Computed values

Formula & Symmetry & Case & Functional & Remark & Result & measured \\
\hline
ZnGaScO$_{4}$ & #160 & -4.5% axial strain along [11$\bar{2}$0] at fixed cross-section & DFT-PBE & - & calculated lowest direct band-gap energy E$_{dir}$ 2.294 eV & - \\
HfTiSi2 & Cmmm & - & DFT-r2SCAN & - & mass density 7.353 g/cm^3; average nearest-neighbor distance ⟨d$_{NN}$⟩ 2.635 Å; unit-cell edge length a 3.750 Å & - \\
AuSbS$_{2}$ & #99 & - & PBE+D3(BJ) & - & lowest zone-center optical phonon frequency (negative if imaginary) 58.41 cm-1 & - \\
KNaVF6 & F-43m & - & DFT-HSE06 & - & highest spin moment of any atom 1.008 μ_B & - \\
γ-trisilicon tetranitride & - & - & SevenNet-l3i5+D3(BJ) (machine-learned potential) & - & relative total energy (P63/m phase taken as zero) 81.79 meV atom⁻¹ & - \\
TaNbV2O10 & Pm & - & DFT-PBE & - & ΔH$_{f}$ -2.5 eV per atom & - \\
Ni$_{9}$Pt$_{2}$Fe & #123 & biaxially strained by +3% in the (110) plane & DFT-PBE & - & N(E) within ~0.4 eV of E$_{F}$ 1.253 states/eV per atom; degree of spin polarisation around E$_{F}$ -57.30 %; highest spin moment of any atom 2.866 μ_B & - \\
NbTaO$_{5}$ & #1 & P1 ordering, 33% unlike pairs & DFT-PBEsol & doubtful: the cell may not be fully relaxed & ΔH$_{f}$ -2.8 eV per atom & - \\
HfSSe & - & nanosheet & DFT-HSE06 & - & calculated lowest direct band-gap energy E$_{dir}$ 2.463 eV & - \\
SnIn$_{5}$ & #12 & biaxially strained by -0.75% in the (010) plane & DFT-PBEsol & - & unit-cell edge length a 16.58 Å; b-axis length 3.456 Å; unit cell dimension c 5.541 Å; mass density 7.483 g/cm^3; average nearest-neighbor distance ⟨d$_{NN}$⟩ 3.253 Å; shortest center-to-vertex distance in the In coordination polyhedron 3.247 Å & - \\
Ni$_{2}$GeSi & #26 & biaxially strained by -1.5% in the (001) plane & DFT-PBEsol & - & unit-cell edge length a 3.372 Å; b-axis length 5.540 Å; unit cell dimension c 5.271 Å; mass density 7.356 g/cm^3; average nearest-neighbor distance ⟨d$_{NN}$⟩ 2.288 Å; shortest center-to-vertex distance in the Ni coordination polyhedron 2.264 Å & - \\
MnFeAl2Sn2 & P-4m2 & -1.2% biaxial strain in the (001) plane & r2SCAN+rVV10 & - & net spin moment 0.7 Bohr magnetons per atom & - \\
double perovskite strontium magnesium tungstate & #87 & biaxially strained by -2% in the (001) plane & DFT-r2SCAN & - & strain energy per atom 8.064 meV atom⁻¹; average in-plane normal stress (+ tensile, − compressive) -5.363 GPa & - \\
WHfN$_{2}$ & #164 & - & PW91 & - & total DOS at the Fermi energy 0.184 states/eV per atom; mean magnitude of the group velocity on the Fermi surface 4.172 10⁵ m/s & - \\
MoWS$_{2}$Se$_{2}$ & #6 & biaxially strained by +1.5% in the (001) plane & PBE+D3(BJ) & - & directionally averaged hole effective mass (harmonic mean) 0.716 m0; strain energy per atom 6.221 meV atom⁻¹; average in-plane normal stress (+ tensile, − compressive) 3.631 GPa & - \\
Ni$_{3}$Zr & #221 & - & r2SCAN+rVV10 & - & B$_{0}$ 189 GPa & - \\
zinc-blende HgSe & F-43m & -1.2% biaxial strain in the (001) plane & Stillinger-Weber (force field) & - & lowest zone-center optical phonon frequency (negative if imaginary) 217.3 cm-1 & - \\
cubic perovskite CsCdF3 & Pm-3m & - & DFT (LDA) & - & calculated lowest direct band-gap energy E$_{dir}$ 4.512 eV & - \\
FeTe & F-43m & - & DFT-PBEsol & not the ground state & mass density 6.303 g/cm^3; average nearest-neighbor distance ⟨d$_{NN}$⟩ 2.504 Å; unit-cell edge length a 5.782 Å; shortest interatomic distance involving Fe 2.504 Å & FeTe (P4/nmm): density 6.8 g/cm³ \\
In$_{5}$YN$_{6}$ & #164 & - & PET-OMat-S+D3(BJ) (machine-learned potential) & - & B$_{0}$ 156 GPa & - \\
Mg2GeSiN4 & Pc & - & PET-OMAD-S (machine-learned potential) & - & lowest zone-center optical phonon frequency (negative if imaginary) 181.0 cm-1 & - \\
Ti$_{3}$HfO$_{8}$ & #21 & biaxially strained by +3% in the (010) plane & DFT-PBEsol & - & unit-cell edge length a 5.575 Å; b-axis length 9.470 Å; unit cell dimension c 5.582 Å; mass density 5.073 g/cm^3; average nearest-neighbor distance ⟨d$_{NN}$⟩ 1.980 Å; shortest center-to-vertex distance in the Ti coordination polyhedron 1.956 Å & - \\
tetragonal BaTiO3 & P4mm & - & SevenNet-0+D3(BJ) (machine-learned potential) & - & mean atomic volume 13 Å^3/atom & volume 12.81 Å³/atom (298 K, diffraction) \\
silicon(IV) oxide & #141 & at 8 GPa & DFT-PBE & doubtful: it includes the strain energy of another functional's geometry & relative enthalpy ΔH vs. the Ibam polymorph -345.6 meV atom⁻¹ & - \\